Simulation summary

Q: What does r2SCAN+rVV10 give for TaNbAsP (space group #44)?
A: The electronic DOS in a window of about ±0.2 eV centered on the Fermi energy is 0.131 states/eV per atom.

Task: estimate the GGA-PBEsol result for TlNa2AgO2 (space group #107).
Answer: cell volume per atom 17.3 Å3/atom

Task: estimate the GGA-PBE result for GaAlO3 (space group #155) (-2.4% equibiaxial strain in (10-10)).
Answer: calculated band-gap energy 3.95 eV
Experimentally, GaAlO3 (alloy, R-3c) has a band gap of 6.45 eV (film, XPS energy-loss onset).

Q: What does GGA-PBEsol give for lithium hexafluoroaurate (space group #148) (-0.8% equibiaxial strain in (0001))?
A: The a is 5.030 angstrom, the cell length c is 13.72 angstrom, the ρ_calc is 5.265 g/cm³, the average nearest-neighbor distance ⟨dNN⟩ is 1.927 angstrom, the shortest F–X distance (X in the first shell) is 1.911 angstrom and the largest F–ligand distance in the first coordination shell is 2.041 angstrom.
Experiment gives unstrained LiAuF6 (R-3) a = 4.995, c = 13.704 Å.

Task: estimate the DFT-LDA result for Al2Mo (space group Fm-3m).
Answer: cell volume per atom 17.6 Å3/atom

Q: What does GGA-PBEsol give for GaBP2 (space group #115) (remark: without LO-TO splitting)?
A: The highest-frequency Γ mode without LO–TO splitting is 674 cm⁻¹.

Task: estimate the MACE-MPA-0+D3(BJ) (machine-learned potential) result for W3MoS6Se2 (space group P3m1) (+1.5% uniaxial strain along [11-20]).
Answer: E_strain 2.896 meV atom⁻¹ and longitudinal stress in uniaxial tension (+) or compression (−) 3.301 GPa

Q: What does PBE+D3(BJ) give for β-antimony telluride?
A: The cell volume per atom is 30.8 Å3/atom.
When Sb2Te3 (R-3m) is measured, the volume is 31.24 Å³/atom (diffraction).

Q: What does PET-MAD-S 1.6 (machine-learned potential) give for BaAl4Si3 (space group #123)?
A: The elastic constant C44 is 19.86 GPa, the isotropic Poisson ratio (VRH) is 0.319, the longitudinal sound velocity vl (polycrystalline) is 4.931 km s⁻¹, the transverse sound velocity vt of the polycrystalline aggregate is 2.542 km s⁻¹ and the Debye temperature from elastic wave velocities is 305.2 K.

Q: What does SevenNet-l3i5 (machine-learned potential) give for Ga3AlPSb3 (space group #156)?
A: The cell volume per atom is 27.3 Å3/atom.

Task: estimate the PBE+D3(BJ) result for MgPbCl2Br2 (space group #8).
Answer: mh* (harmonic average over directions) 1.066 mₑ

Q: What does GGA-PBEsol give for NbMn2Al (space group #225)?
A: The ρ_calc is 7.325 g/cm³, the average nearest-neighbor distance ⟨dNN⟩ is 2.567 angstrom, the a is 5.928 angstrom and the average distance from the Nb site to its 8 nearest neighbors is 2.567 angstrom.

Q: What does GLLB-SC give for PF4Br (space group #129)?
A: The calculated minimum direct energy gap is 5.399 eV.

Q: What does GGA-PBEsol give for lanthanum ferrite (space group #221) (fixed LaAlO3 cell)?
A: The magnetic moment is 0.51 μB/atom.
Measurements on unstrained LaFeO3 (orthorhombic perovskite, Pnma) find a saturation moment per atom of 0.0088 μB (single crystal, in a saturating field, weak ferromagnetic moment of canted antiferromagnet).

Q: What does GGA-PBEsol give for BAl3Sb4 (space group #25)?
A: The electronic DOS in a window of about ±0.2 eV centered on the Fermi energy is 0.327 states/eV per atom.

Task: estimate the PET-OMAD-S (machine-learned potential) result for Hf2Ti2C3N (space group R3m) (-1.6% uniaxial strain along [1-100]).
Answer: E_strain 3.665 meV atom⁻¹ and longitudinal stress in uniaxial tension (+) or compression (−) -6.718 GPa

Q: What does GGA-PBEsol give for wurtz-stannite Li2CdSnS4 (+3% equibiaxial strain in (010))?
A: The mh* (harmonic average over directions) is 0.633 mₑ.

Task: estimate the GGA-PBE result for TiMg (space group P-6m2).
Answer: ΔEf 0.22 eV atom⁻¹

Q: What does revPBE give for KScTi2O6 (space group Pmm2)?
A: The calculated band-gap energy is 3.05 eV.

Q: What does RPBE give for ZrTi3O8 (space group #65)?
A: The calculated minimum direct energy gap is 1.994 eV.

Task: estimate the GGA-PBEsol result for a two-dimensional crystal of WSSe (remark: doubtful).
Answer: ionization potential (IP) 5.05 eV

Task: estimate the r2SCAN meta-GGA result for rhombohedral LaAlO3 (space group R-3c).
Answer: conduction-band effective mass 0.71 mₑ

Task: estimate the GGA-PBEsol result for BaNiSe2 (space group R-3m) (-1% biaxial strain in the (0001) plane).
Answer: a 4.047 angstrom, cell length c 19.67 angstrom, ρ_calc 6.320 g/cm³, average nearest-neighbor distance ⟨dNN⟩ 2.744 angstrom, shortest Ni–X distance (X in the first shell) 2.607 angstrom and largest Ni–ligand distance in the first coordination shell 2.607 angstrom

Task: estimate the GGA-PBEsol result for CuIn2Sn2 (space group #15) (+1% equibiaxial strain in (100)).
Answer: electronic DOS in a window of about ±0.2 eV centered on the Fermi energy 0.419 states/eV per atom and average in-plane stress (tensile positive) 0.972 GPa

Q: What does GGA-PBE give for Cu2FeSn (space group #38) (P = 4 GPa)?
A: The cell volume per atom is 13.9 Å3/atom.

Task: estimate the GGA-PBE result for alumina (space group #148) (-3% equibiaxial strain in (0001)).
Answer: static k value 8.8
Experiment gives unstrained Al2O3 (α, R-3c) a static permittivity of 10 (ceramic).

Q: What does MACE-MPA-0 (machine-learned potential) give for normal spinel magnesium orthostannate?
A: The softest optical mode frequency at q = 0 (negative if unstable) is 140.2 cm⁻¹.

Task: estimate the GGA-PBE result for ScPb2TaO6 (space group #38) (+2% equibiaxial strain in (001)).
Answer: cell volume per atom 14.6 Å3/atom

Q: What does GGA-PBE give for GeSi4 (space group #74)?
A: The ρ_calc is 2.925 g/cm³, the average nearest-neighbor distance ⟨dNN⟩ is 2.381 angstrom, the a is 3.903 angstrom, the b lattice parameter is 3.904 angstrom, the cell length c is 27.57 angstrom and the average distance from the Ge site to its 4 nearest neighbors is 2.412 angstrom.

Q: What does vdW-DF-cx give for Mg3Zn4S3Se4 (space group #44) (-3% equibiaxial strain in (001))?
A: The mh* (harmonic average over directions) is 0.435 mₑ, the E_strain is 8.858 meV atom⁻¹ and the average in-plane stress (tensile positive) is -2.045 GPa.

Task: estimate the MACE-MPA-0 (machine-learned potential) result for La2ScAl3O9 (space group #164).
Answer: ΔEf -3.30 eV atom⁻¹

Task: estimate the HSE06@PBE result for Sn2LaTaO6 (space group #148).
Answer: calculated band-gap energy 3.73 eV